DFT results

r2SCAN run on TiS3 (P2_1/m, monoclinic) finished: V/N = 19 A^3/atom; vs experimental value: volume 18.12 Å³/atom (293 K, diffraction)
r2SCAN run on LuTlF6 (R-3, rhombohedral) finished: ε(0) = 7
r2SCAN run on Nb8TiZr (R3m, rhombohedral) finished: calculated bandgap = 0.0 eV
PET-OMAD, anharmonic (SCPH), static frequency at 300 K, on a structure that the potential relaxed and DFT didn't run on TaTi2O (R-3m, rhombohedral), temperature: 300 finished: static frequency of the lowest Γ-point optical phonon at room temperature from SCPH with a machine-learned potential = 84 1/cm
r2SCAN run on Li2RhSi (F-43m) finished: solar absorptance of a flat surface = 26 %, LSPR quality factor −ε′/ε″ (λ = 633 nm) = 1.27, R(633 nm) = 71 %, visible light transmittance of a film 10 nm thick = 42 %, polarization contrast in reflectance at 633 nm = 0 points, median-to-maximum ratio of the plasma frequencies along the three principal axes = 1
r²SCAN, from the optical spectrum run on SnPdNa (Pnma, orthorhombic) finished: plasma frequency ωp of the free electrons = 4.23 eV
r²SCAN+rVV10 run on AlLuC (Cmcm, orthorhombic) finished: magnetic moment per atom = 0.0 μ_B/atom
r²SCAN, from the Fermi surface run on parkerite-type Bi2Ni3S2 finished: ⟨ħω_p⟩ = 3.74 eV
r2SCAN run on NaAuO2 (Cmcm) finished: V/N = 15 A^3/atom
r2SCAN run on Al2LaGe2 (P-3m1, trigonal) finished: mass density = 5.01 g/cm³, decomposition energy (negative if stable) = -34 meV/atom, atomization energy per atom = 4.33 eV/atom, density of states at the Fermi energy = 0.34 per eV per atom
r2SCAN run on PtRuScLu (F-43m, cubic) finished: decomposition energy (negative if stable) = 45 meV/atom, density of states at the Fermi energy = 0.28 per eV per atom
r²SCAN+rVV10 run on Nb4AsPTe4 (P-3m1) finished: V/N = 23 A^3/atom
HSE06 run on YSBr (Pnma) finished: calculated bandgap = 3.9 eV
PBEsol, from the optical spectrum run on CaBC (P-6m2, hexagonal), wavelength: 633, thickness: 10 finished: plasma frequency ωp of the free electrons = 5.19 eV
r²SCAN's bands with HSE06's correction to the gap (with spin-orbit coupling) run on KHoS2 (P63/mmc), temperature: 300, carriers: holes, doping: 19 (remark: 4f levels left out) finished: calculated SOC-corrected band gap = 3.14 eV
r²SCAN, of the electrons alone, at long wavelengths run on orthorhombic ScPrO3 finished: refractive index = 2.136, birefringence Δn = 0.053; vs experimental value: ScPrO3 (Pnma): refractive index 2.2 (film, ellipsometry at 400 nm)
r²SCAN+rVV10 run on BeCa2I4Br2 (Cm, monoclinic) finished: E_form = -1.5 eV/atom
r²SCAN+rVV10 run on TlKCl4 (I4_1/a, tetragonal) finished: ε(0) = 8
optB86b-vdW run on IrHg3F6 (P-31m, trigonal) finished: E_form = -1.2 eV/atom
HSE06 run on NaNbSi2O7·3H2O (Cc, monoclinic) finished: calculated direct band gap = 5.43 eV
r2SCAN run on LiVN2 (R-3m) finished: mass density = 4.09 g/cm³, decomposition energy (negative if stable) = 91 meV/atom, atomization energy per atom = 4.88 eV/atom
r2SCAN run on Co3TmB2 (P6/mmm, hexagonal) finished: V/N = 10 A^3/atom; vs experimental value: volume 10.85 Å³/atom (diffraction)
the RPA on formation and cohesion (on PBEsol's orbitals) run on CsCl-type BeCu finished: compound formation energy from RPA total energies = -0.09 eV/atom, RPA cohesive energy = 3.29 eV/atom
r²SCAN, harmonic run on Cu2CsS2 (I4/mmm, tetragonal), element: Cu finished: r2SCAN-calculated lowest optical vibrational frequency at Γ (minus sign for imaginary modes) = 67 1/cm, r2SCAN maximum zone-center phonon frequency without the nonanalytic correction = 291 1/cm, lowest phonon frequency at cell-doubling wave vectors from r2SCAN (negative values denote imaginary modes) = 45 1/cm, r²SCAN minimum phonon frequency (negative if imaginary, otherwise set to 0) = 0 1/cm, max. phonon freq. (r2SCAN) = 291 1/cm, avg. phonon freq. (DFT, r2SCAN) = 149 1/cm
r2SCAN run on Nb2Ca2O7 (Cc, monoclinic) finished: E_form = -3.2 eV/atom; vs experimental value: Nb2Ca2O7 (P21): formation enthalpy -3346 kJ/mol, or -3.153 eV/atom (298.15 K)
r2SCAN run on Zn3Sr3Sb4 (I-43d, cubic) finished: E_form = -0.7 eV/atom
r2SCAN run on InY3O6 (Ia-3, cubic) finished: effective hole mass mh* along the direction of largest mass = 9.00 m_0, energy separation between the highest and second-highest valence bands at the VBM k-point = 0.11 eV, minimum interband spacing to the next-higher band over near-edge electron states = 2.20 eV, smallest separation ΔE_min to the next band for near-edge hole states = 0.00 eV, energy separation between the CBM and the opposite-spin conduction band edge = 0.00 eV, splitting between the spin-up and spin-down valence band maxima = 0.00 eV
Boltzmann equation in PET-MAD, on a structure that the potential relaxed and DFT didn't run on TaAlO4 (I4_1md, tetragonal), temperature: 300 finished: relative coherence contribution to the lattice thermal conductivity at room temperature (BTE, machine-learned potential) = 5 %, 4ph share of the total scattering rate of heat-carrying phonons at room temperature (phonon BTE with an ML potential) = 5 %, phonon mean-free-path at a normalised accumulated thermal conductivity of 0.5 at room temperature (Peierls–Boltzmann equation, ML interatomic potential) = 25.9 nm, lattice thermal conductivity κa at room temperature (Boltzmann transport, ML potential) = 9.08 W/m-K, b-axis lattice thermal conductivity at room temperature (machine-learned interatomic potential, phonon BTE) = 9.08 W/m-K, MLIP-based BTE lattice thermal conductivity along c at room temperature = 13.25 W/m-K; vs experimental value: TaAlO4 (C2/m): thermal conductivity 3.9 W/(m K) (polycrystal, 94.5% dense, 298 K, laser flash with DSC heat capacity)
r2SCAN run on tetragonal HfH2 finished: magnetic moment per atom = 0.0 μ_B/atom
r²SCAN+rVV10 run on NiTi3N (I4/mcm, tetragonal) (remark: the magnetic order is undecided) finished: largest local moment = 0.06 Bohr magnetons, spontaneous magnetization = 0.05 T, abs(P(EF)) = 11 %, min(E_non-FM) − EFM = 0.0 meV per magnetic atom
HSE06 run on Nb2BiSmO8 (C2, monoclinic) (remark: 4f levels left out) finished: calculated bandgap = 4.1 eV
r2SCAN run on PbCdMg (P4mm, tetragonal) finished: solar absorptance of a flat surface = 17 %, LSPR quality factor −ε′/ε″ (λ = 532 nm) = 1.64, R(532 nm) = 82 %, visible light transmittance of a film 10 nm thick = 15 %, polarization contrast in reflectance at 532 nm = 1 points, median-to-maximum ratio of the plasma frequencies along the three principal axes = 1